* rhombohedral AuSn₂ (space group R3̄m, No. 166): DFT (r2SCAN) cell volume per atom 25.3 Å³ per atom; vs experiment: AuSn2 (Pbca): volume 23.88 Å³/atom (diffraction)